{"formula": "cubic CuCr5Se8", "sg": "#216", "xc": "M06-SX", "maximum local spin moment [μ_B]": 3.717}
{"formula": "FeAg8", "sg": "I4/mmm", "xc": "PBEsol", "electronic DOS in a window of about ±0.2 eV centered on the Fermi energy [states/eV per atom]": 0.710, "spin polarization P close to the Fermi level [%]": -64.76, "maximum local spin moment [μ_B]": 2.971}
{"formula": "Ag2Cu2TiS4", "sg": "I-42m", "xc": "LDA", "computed minimum vertical band gap [eV]": 1.765}
{"formula": "monoclinic C18H8N4O2", "sg": "#14", "experiment": "volume 10.16 Å³/atom (296 K, diffraction)", "xc": "r²SCAN+D3(BJ)", "cell volume per atom [Å³ per atom]": 9.7}
{"formula": "Mg2SnZnO4", "sg": "P2/m", "case": "at 4 GPa", "xc": "PBEsol", "remark": "doubtful", "harmonic average of the effective mass of holes over crystal directions [m₀]": 1.048}
{"formula": "C8H8OSe2", "sg": "P-1", "case": "at 0.5 GPa", "xc": "HSE06+D3", "cell volume per atom [Å³ per atom]": 10.7}
{"formula": "Co4RuSi5", "sg": "P4/m", "xc": "SevenNet-l3i5 (machine-learned potential)", "remark": "doubtful: it relaxed to a cell whose proportions differ from the given one's by over 8%", "cell volume per atom [Å³ per atom]": 11.4}
{"formula": "chalcopyrite AgGaTe2", "case": "+1% uniaxial strain along [110]", "xc": "r2SCAN", "electron effective mass [m₀]": 0.08}
{"formula": "ZnSiO3", "sg": "Pmma", "xc": "rev-vdW-DF2", "remark": "doubtful", "harmonic average of the effective mass of holes over crystal directions [m₀]": 1.864}
{"formula": "tetragonal Cd4SnSe5", "sg": "#139", "xc": "MACE-MPA-0 (machine-learned potential)", "lowest zone-center optical phonon frequency (negative if imaginary) [cm⁻¹]": 30.70}
{"formula": "triclinic KHSeO3", "sg": "#2", "xc": "LDA", "remark": "doubtful", "harmonic average of the effective mass of holes over crystal directions [m₀]": 2.376}
{"formula": "SrAuSe2", "sg": "C2/m", "xc": "r2SCAN", "remark": "doubtful: the cells may differ in a second way, such as a distortion that only some of them made, so their differences needn't come from the stated change", "cell volume per atom [Å³ per atom]": 27.4}
{"formula": "monoclinic La3Ni4Ga2", "sg": "#12", "xc": "rMS-RPBEl", "electronic DOS in a window of about ±0.2 eV centered on the Fermi energy [states/eV per atom]": 0.779}
{"formula": "stannite Ag2ZnSiSe4", "case": "-1% biaxial strain in the (001) plane", "xc": "rev-vdW-DF2", "computed minimum vertical band gap [eV]": 0.400}
{"formula": "orthorhombic Cu2GeSe3", "case": "+1.5% uniaxial strain along [010]", "xc": "r2SCAN", "electronic DOS in a window of about ±0.2 eV centered on the Fermi energy [states/eV per atom]": 0.126, "strain energy [meV per atom]": 1.230, "tension-positive uniaxial stress [GPa]": 1.293}
{"formula": "tetragonal Mg2HfIn", "sg": "#123", "xc": "MACE-MPA-0 (machine-learned potential)", "formation energy [eV per atom]": -0.08}